{"compound": "face-centered cubic platinum", "method": "PBE", "C44 [GPa]": 63.70, "ν_VRH": 0.398, "polycrystalline longitudinal elastic wave velocity vl [km s⁻¹]": 3.945, "speed of sound (shear waves, polycrystal) [km s⁻¹]": 1.623, "Debye temperature ΘD from the average sound velocity [K]": 218.8, "experimental value": "C44 = 76.5 GPa (single crystal, 300 K), Poisson's ratio = 0.39 (298 K, annealed), longitudinal speed of sound = 3.96 km/s (298 K), transverse speed of sound = 1.67 km/s (298 K), Debye temperature = 233 K (calorimetric)"}
{"compound": "Ir2P (diiridium phosphide)", "space_group": "Fm-3m, no. 225", "method": "LDA", "C44 [GPa]": 57.15, "ν_VRH": 0.349, "polycrystalline longitudinal elastic wave velocity vl [km s⁻¹]": 5.348, "speed of sound (shear waves, polycrystal) [km s⁻¹]": 2.574, "Debye temperature ΘD from the average sound velocity [K]": 358.2}
{"compound": "ZnGeN2", "space_group": "P3m1", "system": "on the lattice of ZnSnN2", "method": "PET-OMat-S (machine-learned potential)", "C44 [GPa]": 60.15, "ν_VRH": 0.131, "polycrystalline longitudinal elastic wave velocity vl [km s⁻¹]": 5.312, "speed of sound (shear waves, polycrystal) [km s⁻¹]": 3.462, "Debye temperature ΘD from the average sound velocity [K]": 468.4}
{"compound": "AlIn2P3", "space_group": "P3m1, no. 156", "method": "PET-OMat-S (machine-learned potential)", "C44 [GPa]": 31.60, "ν_VRH": 0.271, "hardness (Vickers, empirical estimate) [GPa]": 5.347, "polycrystalline longitudinal elastic wave velocity vl [km s⁻¹]": 5.338, "speed of sound (shear waves, polycrystal) [km s⁻¹]": 2.992, "Debye temperature ΘD from the average sound velocity [K]": 341.6}
{"compound": "PbGaPt6", "space_group": "P4/mmm, no. 123", "method": "PET-OMAD-S (machine-learned potential)", "C44 [GPa]": 60.32, "ν_VRH": 0.377, "polycrystalline longitudinal elastic wave velocity vl [km s⁻¹]": 3.719, "speed of sound (shear waves, polycrystal) [km s⁻¹]": 1.651, "Debye temperature ΘD from the average sound velocity [K]": 221.0}
{"compound": "AlGa2As3", "space_group": "P3m1, no. 156", "system": "on the lattice of In2AlAs3", "method": "PET-OMat-S (machine-learned potential)", "C44 [GPa]": 30.41, "ν_VRH": 0.077, "polycrystalline longitudinal elastic wave velocity vl [km s⁻¹]": 4.287, "speed of sound (shear waves, polycrystal) [km s⁻¹]": 2.903, "Debye temperature ΘD from the average sound velocity [K]": 312.4}
{"compound": "HgZnAsBr", "space_group": "R3m, no. 160", "method": "PET-OMAD-S (machine-learned potential)", "C44 [GPa]": 7.82}
{"compound": "Fe3Ge2", "space_group": "P-6m2", "method": "r2SCAN", "remark": "doubtful", "C44 [GPa]": 35.25, "ν_VRH": 0.329, "polycrystalline longitudinal elastic wave velocity vl [km s⁻¹]": 5.257, "speed of sound (shear waves, polycrystal) [km s⁻¹]": 2.651, "Debye temperature ΘD from the average sound velocity [K]": 369.3}
{"compound": "In5AlP4As2", "space_group": "P3m1", "method": "GFN1-xTB (tight binding)", "C44 [GPa]": 16.59, "ν_VRH": 0.346, "hardness (Vickers, empirical estimate) [GPa]": 3.295, "polycrystalline longitudinal elastic wave velocity vl [km s⁻¹]": 4.452, "speed of sound (shear waves, polycrystal) [km s⁻¹]": 2.158, "Debye temperature ΘD from the average sound velocity [K]": 244.2}
{"compound": "ordered ZnS0.5Se0.5", "space_group": "P3m1, no. 156", "method": "PET-OMat-S (machine-learned potential)", "C44 [GPa]": 25.35, "ν_VRH": 0.295, "polycrystalline longitudinal elastic wave velocity vl [km s⁻¹]": 4.698, "speed of sound (shear waves, polycrystal) [km s⁻¹]": 2.534, "Debye temperature ΘD from the average sound velocity [K]": 300.9}
{"compound": "AlZr6SiC4", "space_group": "P-6m2, no. 187", "method": "PET-MAD-S 1.6 (machine-learned potential)", "C44 [GPa]": 110.2, "ν_VRH": 0.227, "polycrystalline longitudinal elastic wave velocity vl [km s⁻¹]": 7.006, "speed of sound (shear waves, polycrystal) [km s⁻¹]": 4.163, "Debye temperature ΘD from the average sound velocity [K]": 548.6}
{"compound": "LaZnKH6", "space_group": "P3m1, no. 156", "method": "MACE-MPA-0 (machine-learned potential)", "C44 [GPa]": 37.27, "ν_VRH": 0.206, "polycrystalline longitudinal elastic wave velocity vl [km s⁻¹]": 4.759, "speed of sound (shear waves, polycrystal) [km s⁻¹]": 2.897, "Debye temperature ΘD from the average sound velocity [K]": 425.6}